Simulation summary

Task: estimate the DFT (r2SCAN) result for Ag2CdHfSe2Te2 (Fmm2).
Answer: computed energy band gap 0.95 eV

Task: estimate the PBEsol+DMFT result for Sc3Ru2Tl (P4/mmm).
Answer: computed energy band gap 0.00 eV

Task: estimate the hybrid DFT (HSE06) result for Sc2MnRu2Sn (P-3m1).
Answer: computed energy band gap 0.00 eV

Q: What does r²SCAN50 give for In4Ga2P3As3 (P3m1) (at 2 GPa)?
A: The computed energy band gap is 3.19 eV.

Experiment gives SbO2 (Pna21) a band gap of 3.26 eV (powder, UV-vis absorption at room temperature).
Q: What does BEEF-vdW give for SbO2 (C2/m)?
A: The computed energy band gap is 2.26 eV.

Task: estimate the RS-DDH result for Li3BiSe3S (Cm).
Answer: computed energy band gap 1.69 eV

Q: What does DD-PBE0 give for Al2AsSb (P-4m2) (-1.5% uniaxial strain along [110])?
A: The computed energy band gap is 1.10 eV.

Task: estimate the B1WC result for In4NP3 (P3m1) (remark: doubtful: the k-mesh, or the interpolation on it, may be too coarse).
Answer: computed energy band gap 0.35 eV

Q: What does AM05 give for ordered Cs1.5K0.5Mo0.5W0.5O4 (P3m1)?
A: The computed energy band gap is 4.54 eV.

In the lab, LaCuOS (P4/nmm) shows a band gap of 3.1 eV (ZrCuSiAs type).
Task: estimate the MS0 result for LaCuOS (P4/nmm).
Answer: computed energy band gap 1.95 eV

Q: What does DFT (r2SCAN) give for ScZn2SbS6 (R3)?
A: The computed energy band gap is 0.83 eV.

Task: estimate the DD-RSH-CAM+SOC result for ScInTeS5 (P1).
Answer: computed energy band gap 2.70 eV

Task: estimate the PBEsol+DMFT result for WMo2Cr (P4/mmm).
Answer: computed energy band gap 0.00 eV

Q: What does DFT (r2SCAN) give for Ga2S2Te (I41md) (+3% uniaxial strain along [100])?
A: The computed energy band gap is 2.44 eV.

Task: estimate the HSE06+D3(BJ) result for GaSCl (R3m) (on the lattice of AlSCl).
Answer: computed energy band gap 4.03 eV

Q: What does HISS give for InGaNBi (Pm)?
A: The computed energy band gap is 0.00 eV.

Q: What does rMS-RPBEl give for ordered Mo3Sn0.5Ge0.5 (Pm-3)?
A: The computed energy band gap is 0.00 eV.

Q: What does SCAN give for Pd3Zn (Pm-3m)?
A: The computed energy band gap is 0.00 eV.

Q: What does DFT (PBEsol) give for LaRuIn5 (P4/mmm)?
A: The computed energy band gap is 0.00 eV.

Task: estimate the HISS result for ordered CdS0.4Te0.6 (I-4m2).
Answer: computed energy band gap 1.76 eV

Task: estimate the hybrid DFT (HSE06) result for MoAl (P63/mmc).
Answer: computed energy band gap 0.00 eV

Task: estimate the HISS result for Sn2AsTe (R-3m).
Answer: computed energy band gap 0.00 eV

Q: What does hybrid DFT (HSE06) give for ordered SrPdSb0.5As0.5 (C2/m)?
A: The computed energy band gap is 0.00 eV.

Q: What does DFT-LDA give for SbOCl (P4/nmm)?
A: The computed energy band gap is 1.78 eV.